Calculated properties

According to WC, Re2MoO9 (space group Cmmm, #65) has a density of states N(E) averaged over approximately EF ± 0.4 eV of 0.306 states/eV per atom.
According to rev-vdW-DF2, S (space group Pbam, #55) has a density of states N(E) averaged over approximately EF ± 0.4 eV of 0.458 states/eV per atom.
According to PBE0@PBE, a (11-20) film of Hg2Zn3S5 (about 8 Å thick (on the ordered crystal's own axes), with Te for the outermost S) has an E_vac − E_VBM of 6.48 eV.
According to PET-OMat-S+D3(BJ) (machine-learned potential), Sb4Se3S3 (space group P2/m, #10) has a G_Hill of 17.65 GPa, a Young's modulus E in the Hill approximation of 45.48 GPa, a highest zone-center phonon frequency of the computed cell of 264.2 1/cm and a ν (Hill average) of 0.288.
Experimentally, LaAs (Fm-3m) has a = 6.13 Å (NaCl type (B1)). At the PBEsol level, rock-salt LaAs (space group Fm-3m) shows a cell length a of 6.110 Å.
According to PBEsol, a neutral Cd monovacancy in CdHgZn2S4 (space group R3m, #160) (supercell size: 32 atoms) has an average outward movement of the atoms coordinating the defect site of -0.179 Å and a largest displacement of a host atom of 0.215 Å.
At the PBEsol level, TaNbAsP (space group Imm2, #44) shows a density of states N(E) averaged over approximately EF ± 0.2 eV of 0.163 states/eV per atom and a mean magnitude of the group velocity on the Fermi surface of 3.500 10⁵ m/s.
According to PBE, the (001) surface plane of IrTe2 (space group Pa-3, #205) (t_film = 6.5 Å) has a density of states N(E) averaged over approximately EF ± 0.2 eV of 0.969 states/eV per atom.
According to PBE+D3, Al5PAs4 (space group R3m, #160) has a computed direct gap Eg,dir of 2.076 eV.
According to PBE+D3(BJ), Bi4Sb4S6TeSe5 (space group Pm, #6) has a hole effective mass (harmonic mean over directions) of 0.460 m0 and an E_mix (ref. Bi2Sb2S3Se3 and Bi2Sb2S3Te3, both Cm) of 7.311 meV/atom.
According to LDA, GaAlO3 (space group R32, #155) has a hole effective mass (harmonic mean over directions) of 1.555 m0.
In experiments on CaAg (Cmcm), the volume is 27.22 Å³/atom (diffraction). According to MACE-MPA-0 (machine-learned potential), CaAg (space group Cmcm, #63) has a volume per atom of 27.4 Å3/atom.
At the PBEsol level, TaNbP2 (space group C2, #5) shows a mean P–neighbor distance (6 nearest neighbors) of 2.519 Å.
At the PBEsol level, a neutral O interstitial in Rb4GaVF12 (space group P-3m1) (36-atom cell, from the pure elements) shows an E_form of 2.04 eV.
According to LDA+U, ScAlTaVO8 (space group I-4, #82) has a computed band gap Eg of 2.11 eV.
According to r2SCAN, Cu3AlIn2O6 (space group C2/m, #12) has an electron effective mass m* of 0.54 m0.
At the PBEsol+D3(BJ) level, an ultrathin sheet of 2H-CdI2 (4L) shows a conduction band minimum below the vacuum level of 3.77 eV.
At the SevenNet-l3i5 (machine-learned potential) level, Al6As5P (space group P31m) shows a B0 of 69 GPa.
In the lab, SnS2 (P-3m1) shows a band gap of 2.3 eV (hexagonal). At the HSE06@PBE level, 2H-SnS2 shows a computed band gap Eg of 2.29 eV.
When the (110) surface of GaAs (F-43m) is measured, the surface energy is 0.73 J/m² (single crystal, (110) face, indentation bend fracture). At the SevenNet-l3i5 (machine-learned potential) level, the (110) surface plane of GaAs (t_film = 8.1 Å) shows an E_surf of 0.55 J/m2.
According to PBEsol, neutral As on the Cd site (site 1 of 2) in Cd2SiGeAs4 (space group I-4, #82) (32-atom cell, chemical potentials of the pure elements) has an E_form of 1.73 eV.
At the PBEsol level, Sc3YAl2N6 (space group C2) (remark: doubtful: it includes the strain energy of another functional's geometry) shows an E_mix (ref. ScYN2 and ScAlN2, both C2) of 69.23 meV/atom.
At the PBEsol level, the (11-20) surface plane of hcp Al (space group P6_3/mmc, #194) (t_film = 5.7 Å) shows a density of states N(E) averaged over approximately EF ± 0.2 eV of 0.482 states/eV per atom.
At the PBEsol level, a sheet of SnPtS2Se2 shows a conduction band minimum below the vacuum level of 4.71 eV.